anti-K2NiF4-type Ca4Sb2O: theory against experiment

Volume: calculated: PET-MAD-S 1.6 (machine-learned potential) 25.57 Å³/atom; PBE 25.96 Å³/atom; SCAN 25.48 Å³/atom; PBE+D3(BJ) 25.04 Å³/atom; PBE+D4 25.46 Å³/atom; LDA 23.94 Å³/atom; r²SCAN 25.54 Å³/atom; PBEsol+D3(BJ) 23.87 Å³/atom; r²SCAN+rVV10 25.23 Å³/atom; HSE06 25.6 Å³/atom; BEEF-vdW 26.3 Å³/atom; PBEsol 24.91 Å³/atom; CHGNet 0.3.0 (machine-learned potential) 25.64 Å³/atom; SevenNet-0 (machine-learned potential) 25.99 Å³/atom | expt.: 25.53 Å³/atom (diffraction)
Lattice constant c: calculated: PBEsol 16.14 Å; r²SCAN 16.31 Å; PBE 16.38 Å; HSE06 16.32 Å | expt.: 16.342 Å (diffraction)
Lattice constant a: calculated: PBEsol 4.648 Å; r²SCAN 4.697 Å; HSE06 4.686 Å; PBE 4.711 Å | expt.: 4.677 Å (diffraction)